Simulation summary

Task: estimate the hybrid DFT (HSE06) result for Ho5Pt2Te2 [Cmce] (remark: 4f levels left out).
Answer: calculated electronic band gap 0.0 eV

Task: estimate the r²SCAN+rVV10 result for Rb₂RuONI₅ [Pnma, No. 62].
Answer: B0 14 GPa

Task: estimate the r²SCAN+rVV10 result for C40 tungsten disilicide.
Answer: B0 241 GPa
Measurements on WSi2 (I4/mmm) find a bulk modulus of 222 GPa.

Task: estimate the hybrid DFT (HSE06) result for CdIn2GeN4 [Pmn21].
Answer: calculated smallest direct gap 1.39 eV and calculated band gap with SOC 1.39 eV

Q: What does r²SCAN+U give for the copper palladium oxide Cu₂₃PdO₂₄ [P1̄, No. 2]?
A: The max. atomic moment is 0.65 Bohr magnetons, the magnetization is 0.07 T and the min(E_non-FM) − EFM is -35 meV per magnetic atom.

Task: estimate the DFT (r2SCAN) result for CdIn₂GeAs₄ [I4̄, No. 82].
Answer: calculated electronic band gap 0.0 eV

Q: What does DFT (r2SCAN) give for intermetallic Mn₃Fe [Pmmm, No. 47]?
A: The volumetric mass density is 6.92 g/cm^3, the signed distance to the hull of all other phases (positive above) is 40 meV per atom, the cohesive energy Ec is 3.55 eV atom⁻¹ and the DOS at EF is 0.66 per eV per atom.

Q: What does DFT (r2SCAN) give for a dilute Cu impurity in hafnium carbide Hf₆C [P3̄1m, No. 162]?
A: The enthalpy of dissolution per Cu atom is 1.59 eV, the Cu solution enthalpy at saturation is 2.05 eV, the volume change per Cu solute atom is -8.9 Å^3 and the heat of solution at saturation minus that from the element is 0.46 eV.

Task: estimate the QSGW result for orthorhombic palladium disulfide [Pbca, No. 61].
Answer: calculated electronic band gap 1.0 eV
In experiments on PdS2 (Pbca), the band gap is 0.8 eV (powder, upper end of quoted experimental range 0.7-0.8 eV).

Task: estimate the DFT (r2SCAN) result for intermetallic Mg₂TiIr₃ (101̄3) [P3̄m1, No. 164].
Answer: surface energy per unit area 2.3 J m-2

Task: estimate the DFT (r2SCAN) result for the lanthanum osmium oxide La₃OsO₇ [Cmcm, No. 63].
Answer: volume per atom 15 Å^3/atom

Task: estimate the DFT (r2SCAN) result for Ca₃Nb₄O₁₂F₂ [R3̄m, No. 166].
Answer: B0 135 GPa

Q: What does DFT (r2SCAN) give for Mo2As3 [C2/m]?
A: The volumetric mass density is 7.93 g/cm^3, the signed distance to the hull of all other phases (positive above) is -18 meV per atom, the cohesive energy Ec is 4.27 eV atom⁻¹ and the DOS at EF is 0.36 per eV per atom.

Task: estimate the GW (G₀W₀@r²SCAN) result for Rb₂Zn₃GeP₄ [C222, No. 21] (start: r²SCAN).
Answer: calculated electronic band gap 1.0 eV

Q: What does DFT (r2SCAN) give for intermetallic Ta₂MnOs [Fm3̄m, No. 225]?
A: The B0 is 254 GPa.

Q: What does DFT (r2SCAN) give for the (001) surface plane of iron cobalt silicide Fe₈Co₂Si [C2/m, No. 12]?
A: The workfunction is 4.2 eV.

Task: estimate the DFT (r2SCAN) result for Sm8RhPd7Sb16 [I-4m2].
Answer: enthalpy of formation -0.9 eV atom⁻¹

Task: estimate the DFT (r2SCAN) result for intermetallic LuRhIn [Pnma, No. 62].
Answer: volume per atom 20 Å^3/atom
Experimentally, it has a volume of 20.16 Å³/atom (diffraction).

Task: estimate the DFT (r2SCAN) result for the (0001) surface plane of titanium niobium indium nitride Ti₃NbIn₂N₂ [P3m1, No. 156].
Answer: r2SCAN molecular adsorption energy of NH₃ -0.93 eV

Task: estimate the evGW0 result for rock-salt MgSe [Fm-3m].
Answer: calculated electronic band gap 3.6 eV
In experiments on MgSe (zincblende, F-43m), the band gap is 4.0 eV.

Q: What does r²SCAN+rVV10 give for SrSb2 [P21/m]?
A: The net magnetic moment μ is 0.0 μB per atom.

Q: What does r²SCAN, against HSE06's band edges give for an interstitial H atom in clinoenstatite (magnesium metasilicate) [P2₁/c, No. 14]?
A: The donor CTL below the CB minimum is 2.12 eV, the energy of the defect's acceptor level (E_VBM = 0) is 4.61 eV, the deepest defect energy level (above the VBM or below the CBM, whichever is closer) is 2.12 eV and the ΔE_form(H_i, q = +1, EF = E_VBM) for a H₂ gas reservoir is -2.16 eV.

Q: What does hybrid DFT (HSE06) give for AgGaTeS [Cc, No. 9]?
A: The enthalpy of formation is -0.5 eV atom⁻¹.

Task: estimate the r²SCAN+rVV10 result for the (101̄7) surface plane of tin bismuth selenide SnBi₂Se [R3̄m, No. 166] (remark: perhaps lowered by a distortion).
Answer: surface energy per unit area 0.4 J m-2

Task: estimate the DFT (r2SCAN) result for the yttrium nickel germanide YNiGe [Pnma, No. 62].
Answer: shear modulus 64 GPa and E-modulus 161 GPa

Q: What does r²SCAN+rVV10 give for intermetallic Ba₃PdBi₂ [Pnma, No. 62]?
A: The net magnetic moment μ is 0.0 μB per atom.

Q: What does revTPSS give for the yttrium nickel boride Y₃Ni₁₉B₁₀ [C2/m, No. 12]?
A: The volumetric mass density is 7.72 g/cm^3 and the DOS at EF is 0.54 per eV per atom.

Task: estimate the r²SCAN+U+rVV10 result for ilmenite-type MgMnO₃.
Answer: volume per atom 10 Å^3/atom

Task: estimate the a hydrogen-like model (on r²SCAN's band mass) result for interstitial P in Cu6Zn3Sn3Se4S8 [Cm] (remark: a hydrogen-like estimate).
Answer: energy of the defect's acceptor level (E_VBM = 0) 0.05 eV and deepest defect energy level (above the VBM or below the CBM, whichever is closer) 0.05 eV

Q: What does r²SCAN+rVV10 give for ThMo₂Ge₂C (112) [P4/mbm, No. 127]?
A: The surface energy per unit area is 2.0 J m-2.

Task: estimate the DFT (r2SCAN) result for intermetallic Cu₈Sn (110) [I4/mmm, No. 139].
Answer: surface energy per unit area 1.3 J m-2

Q: What does DFT (r2SCAN) give for the zirconium tin telluride ZrSnTe₄ [Cmc2₁, No. 36] (element: Sn)?
A: The ¹¹⁹Sn IS range over all sites is 0.00 mm/s and the ΔEQ(¹¹⁹Sn) is 1.64 mm/s.